First-principles data

formula, symmetry, system, functional, calculated band gap [eV], observed
lutetium oxysulfide (Lu2O2S), "P-3m1, No. 164", -, PBE0@PBE, 4.95, "optical gap 4.48 eV (at an unstated temperature, by diffuse reflectance, on a powder)"
aluminum titanium oxide (AlTiO3), "P3m1, No. 156", fixed AlYO3 cell, MS2, 0.00, -
wurtzite indium antimonide, -, +1.5% [1-100] uniaxial strain, DFT (PBEsol), 0.00, "unstrained InSb (cubic, F-43m): band gap 0.18 eV (300 K)"
indium gallium selenide (In3GaSe4), "P3m1, No. 156", "ε = +2% along [11-20], all other strain components zero", HSE06@PBE, 0.77, -
TiWO5, Pmn21, +0.5% biaxial strain in the (001) plane, r2SCAN meta-GGA, 1.59, -
scandium indium nitride (ScInN2), "P-4m2, No. 115", -, GW (G0W0@PBEsol), 2.00, -
aluminum indium nitride (AlInN2), "Pm, No. 6", "44% unlike-species pairs, Pm ordering", DFT (PBE), 1.74, "Al0.5In0.5N (alloy, wurtzite, P63mc): optical gap 2.56 eV (film, sputtered on sapphire, degenerate n-type 10^20-10^21 cm-3, Burstein-Moss shifted)"
WMoSSe3, "P3m1, No. 156", "under biaxial strain of +2% in the (0001) plane, other dimensions fixed", DFT-LDA, 0.68, -
B2 NiMn, Pm-3m, -1.5% uniaxial strain along [111], revPBE, 0.00, "unstrained NiMn (L1_0, P4/mmm): band gap 0 eV (a metal, no gap)"
cubic lead titanate, -, -, GW (G0W0@PBE), 2.82, -
2H-tungsten ditelluride, -, -, HSE06@PBE, 1.20, "WTe2 (1T', 6-layer polytype): band gap 0.06 eV (quantum spin Hall monolayer on bilayer graphene/6H-SiC, scanning tunneling spectroscopy)"
Fe4AsP, P21/m, spins ferromagnetic, WC, 0.00, -